Computed values

## Pb5S4Se (space group I4/mmm), at 4.5 GPa
DFT-LDA results
volumetric strain: -6.176 %

## AlIn2Sc3N6 (space group C2/m, No. 12), biaxially strained by -1.6% in the (001) plane
DFT (PBEsol) results
distance from N to its farthest first-shell neighbor: 2.341 Å
strain along the (001) plane normal: 1.186 %

## Bi2NbTa (space group Cm, No. 8)
DFT (PBEsol) results
ρ: 12.85 g cm⁻³
nearest-neighbor distance averaged over all atoms: 2.850 Å
lattice constant a: 12.91 Å
cell parameter along the b axis: 3.804 Å
cell parameter along the c axis: 7.622 Å
conventional unit cell angle β: 107.2 degrees

## wurtzite CdSe (space group P6_3mc, No. 186)
DFT (PBEsol) results
C33: 82.90 GPa
C44: 12.84 GPa
Poisson's ratio (Voigt–Reuss–Hill average): 0.368
longitudinal wave velocity of the polycrystalline aggregate: 3.576 km s⁻¹
speed of sound (shear waves, polycrystal): 1.635 km s⁻¹
ΘD (elastic): 179.9 K
expt.: C33 83.6 GPa (hexagonal), C44 13 GPa, Poisson's ratio 0.37, longitudinal speed of sound 3.63 km/s, transverse speed of sound 1.59 km/s, Debye temperature 181 K

## HfCl4 (space group P2/c, No. 13), under uniaxial strain of -1% in the [001] direction
PBE+D3(BJ) results
theoretical minimum direct band gap: 3.902 eV

## Ga7BP8 (space group Pm, No. 6)
PET-OMAD-S (machine-learned potential) results
bulk elastic modulus: 87 GPa

## Ga4SeS3, 2D form, uniaxially strained in-plane by +0.8%, normal to a shortest lattice vector
r²SCAN+D3(BJ) results
remark: doubtful
EA: 3.66 eV

## GaB3N2As2 (space group Cm)
PBE+D3(BJ) results
formation energy from the elements: -0.18 eV atom⁻¹